| formula | symmetry | method | volume [Å³/atom] | observed |
|---|---|---|---|---|
| AgLiNa$_2$Cl$_4$ | R$\bar{3}$m | PBE | 22 | - |
| InAl5N3P3 | P1 | SevenNet-0 (machine-learned potential) | 16 | - |
| alpha-gallia | - | SevenNet-0+D3(BJ) (machine-learned potential) | 10 | Ga2O3 (C2/m): volume 10.44 Å³/atom (273 K, diffraction) |
| cubic BAs | F-43m | r2SCAN | 14 | volume 13.63 Å³/atom (diffraction) |
| In$_4$AgNi$_5$CoPd | Pmm2 | PBE | 17 | - |
| HgCdI$_4$ | P$\bar{4}$m2 | PBE+D3(BJ) | 40 | - |
| Al$_5$Co$_2$ | C2/m | LDA | 13 | Al5Co2 (P63/mmc): volume 13.67 Å³/atom (diffraction) |
| PdTeSe | P3m1 | PBEsol | 21 | - |
| hexagonal cadmium(II) telluride | - | PBEsol | 34 | CdTe (F-43m): volume 34.01 Å³/atom (diffraction) |
| SnZrHf$_6$O$_{16}$ | Amm2 | r2SCAN | 11 | - |
| In2GaAlN4 | Pm | MACE-MPA-0 (machine-learned potential) | 13 | - |
| rock-salt sodium bromide | - | LDA | 24 | volume 26.65 Å³/atom (305 K, diffraction) |
| AlSb | F-43m | PBE | 30 | volume 28.86 Å³/atom (diffraction) |
| half-Heusler SnAuSc | F$\bar{4}$3m | PET-OMAD-S (machine-learned potential) | 22 | volume 22.04 Å³/atom (diffraction) |
| Hf$_2$CN | Pmmn | PBE | 12 | - |
| SnZrHf$_2$Se$_8$ | P1 | PBE | 24 | - |